Calculated properties

Calculations on A-site-ordered perovskite LaCu3Mn4O12 with GGA-PBE yield a largest atomic moment of 2.51 μB, a magnetisation of 0.59 T, a size of the spin polarisation at Fermi level of 98 % and a lead of parallel spins over the best other order of 68 meV per magnetic atom.

With r2SCAN meta-GGA, we obtain for cubic Y2Mo2O7 in Fd-3m a largest atomic moment of 1.14 μB, a magnetisation of 0.34 T and a size of the spin polarisation at Fermi level of 100 %.

With r2SCAN meta-GGA, we obtain for orthorhombic LiMn3CuP3 in Pmn21 a largest atomic moment of 3.61 μB, a magnetisation of 0.00 T, a size of the spin polarisation at Fermi level of 0.0 % and a lead of parallel spins over the best other order of -367 meV per magnetic atom.

Experiment gives MnO2 (rutile, P42/mnm) an ordered moment of 2.34 μB (for Mn, neutron scattering). Calculations on MnO2 in P-31m with r2SCAN+U yield a largest atomic moment of 2.58 μB, a magnetisation of 0.00 T and a lead of parallel spins over the best other order of -29 meV per magnetic atom.

Calculations on cubic Ni3TaSe4 in P-43m with r2SCAN+rVV10 yield a largest atomic moment of 0.80 μB, a magnetisation of 0.21 T, a size of the spin polarisation at Fermi level of 81 % and a lead of parallel spins over the best other order of 23.2 meV per magnetic atom.

With r2SCAN+U, we obtain for cubic HeFe2F6 in Fm-3m a largest atomic moment of 4.08 μB, a magnetisation of 0.00 T and a lead of parallel spins over the best other order of -173 meV per magnetic atom.

With r2SCAN+U, we obtain for trigonal YCr2O6 in P-31m a largest atomic moment of 1.60 μB, a magnetisation of 0.34 T, a size of the spin polarisation at Fermi level of 100 % and a lead of parallel spins over the best other order of 43 meV per magnetic atom.

Calculations on monoclinic CoCr2O7 in C2 with r2SCAN+U yield a largest atomic moment of 2.58 μB, a magnetisation of 0.00 T and a lead of parallel spins over the best other order of -3 meV per magnetic atom.

With r2SCAN meta-GGA, we obtain for D03 Fe3Be in Fm-3m a largest atomic moment of 2.81 μB, a magnetisation of 2.04 T, a size of the spin polarisation at Fermi level of 49 % and a lead of parallel spins over the best other order of 119 meV per magnetic atom.

Experimentally, TmFeO3 (Pnma) has a saturation magnetisation of 0.0141 T (orthoferrite (perovskite), 298 K, weak net moment of canted antiferromagnet). With r2SCAN meta-GGA, we obtain for orthorhombic perovskite TmFeO3 (remark: 4f moments left out) a largest atomic moment of 3.80 μB, a magnetisation of 0.00 T and a lead of parallel spins over the best other order of -278 meV per magnetic atom.

With r2SCAN meta-GGA, we obtain for rhombohedral TlSrFe4O7 in R3m a largest atomic moment of 3.52 μB, a magnetisation of 0.55 T and a lead of parallel spins over the best other order of -149.3 meV per magnetic atom.

With r2SCAN meta-GGA, we obtain for tetragonal NaCrVF6 in P42nm a largest atomic moment of 2.44 μB, a magnetisation of 0.00 T and a lead of parallel spins over the best other order of -3 meV per magnetic atom.

With r2SCAN meta-GGA, we obtain for orthorhombic Mn10Ir16P3 in Cmmm (remark: the magnetic order is undecided) a largest atomic moment of 3.56 μB, a magnetisation of 0.00 T, a size of the spin polarisation at Fermi level of 0.0 % and a lead of parallel spins over the best other order of -219 meV per magnetic atom.

Calculations on monoclinic Fe2AsSe3 in Pm with r2SCAN meta-GGA yield a largest atomic moment of 1.13 μB, a magnetisation of 0.00 T, a size of the spin polarisation at Fermi level of 0.0 % and a lead of parallel spins over the best other order of -6 meV per magnetic atom.

With r2SCAN meta-GGA, we obtain for hexagonal BaZnTl in P63/mmc a largest atomic moment of 0.09 μB, a magnetisation of 0.07 T, a size of the spin polarisation at Fermi level of 12 % and a lead of parallel spins over the best other order of 19 meV per magnetic atom.

Calculations on monoclinic MnTcI2Cl4 in C2 with r2SCAN+U yield a largest atomic moment of 4.46 μB, a magnetisation of 0.00 T and a lead of parallel spins over the best other order of -15 meV per magnetic atom.

With r2SCAN+U, we obtain for tetragonal SrMn2OF4 in I41/a a largest atomic moment of 4.16 μB, a magnetisation of 0.00 T and a lead of parallel spins over the best other order of -28 meV per magnetic atom.

Calculations on CrAu2 in P6/mmm with GGA-PBE yield a largest atomic moment of 3.50 μB, a magnetisation of 0.00 T, a size of the spin polarisation at Fermi level of 0.0 % and a lead of parallel spins over the best other order of -372 meV per magnetic atom.

With r2SCAN+rVV10, we obtain for Gd2FeC2Br in Amm2 a largest atomic moment of 6.97 μB, a magnetisation of 0.00 T, a size of the spin polarisation at Fermi level of 0.0 % and a lead of parallel spins over the best other order of -18 meV per magnetic atom.

With r2SCAN meta-GGA, we obtain for LiEuAlF6 in P21/c (remark: the magnetic order is undecided) a largest atomic moment of 6.76 μB, a magnetisation of 0.73 T and a lead of parallel spins over the best other order of 0.0 meV per magnetic atom.

Calculations on CrMoO4 in I41md with r2SCAN meta-GGA yield a largest atomic moment of 2.39 μB, a magnetisation of 0.74 T and a lead of parallel spins over the best other order of 5 meV per magnetic atom.

With r2SCAN meta-GGA, we obtain for rhombohedral TiS in R-3m a largest atomic moment of 1.05 μB, a magnetisation of 0.00 T and a size of the spin polarisation at Fermi level of 0.0 %.

Experiment gives Sr2NiWO6 (I4/m) an ordered moment of 1.9 μB (for Ni, give or take 0.2, at 1.5 K, by neutron diffraction, on a powder). Calculations on double perovskite Sr2NiWO6 in I4/m with r2SCAN+U yield a largest atomic moment of 1.71 μB, a magnetisation of 0.00 T and a lead of parallel spins over the best other order of -13 meV per magnetic atom.

Calculations on monoclinic Nd2MnPdO6 in P21/c with r2SCAN+U (remark: 4f moments left out) yield a largest atomic moment of 3.76 μB, a magnetisation of 0.00 T and a lead of parallel spins over the best other order of -57 meV per magnetic atom.

Calculations on orthorhombic NiTeO3·H2O in Cmc21 with r2SCAN+U yield a largest atomic moment of 1.71 μB, a magnetisation of 0.00 T and a lead of parallel spins over the best other order of -11 meV per magnetic atom.

With r2SCAN+U, we obtain for RbNiPO4 in Pna21 a largest atomic moment of 1.69 μB, a magnetisation of 0.00 T and a lead of parallel spins over the best other order of -4 meV per magnetic atom.

With HSE06 hybrid DFT, we obtain for CeFeO3 in Pnma a largest atomic moment of 3.98 μB and a magnetisation of 0.00 T.

With r2SCAN+rVV10, we obtain for CsMnFeTe3 in C2221 a largest atomic moment of 3.96 μB, a magnetisation of 0.00 T and a lead of parallel spins over the best other order of -364 meV per magnetic atom.

Calculations on orthorhombic Ba2Fe6Cu3As7 in Imm2 with r2SCAN meta-GGA yield a largest atomic moment of 2.93 μB, a magnetisation of 0.00 T, a size of the spin polarisation at Fermi level of 0.0 % and a lead of parallel spins over the best other order of -211 meV per magnetic atom.

With r2SCAN+U+rVV10, we obtain for monoclinic LiAg2TiCl6 in C2/m (remark: the magnetic order is undecided) a largest atomic moment of 0.84 μB, a magnetisation of 0.05 T and a lead of parallel spins over the best other order of 0.0 meV per magnetic atom.

Calculations on monoclinic CaFe2O2S2 in C2/c with r2SCAN meta-GGA yield a largest atomic moment of 3.29 μB, a magnetisation of 0.00 T and a lead of parallel spins over the best other order of -492 meV per magnetic atom.

Calculations on monoclinic CoMoO(PO4) in C2/c with r2SCAN meta-GGA yield a largest atomic moment of 2.40 μB, a magnetisation of 0.00 T and a lead of parallel spins over the best other order of -111 meV per magnetic atom.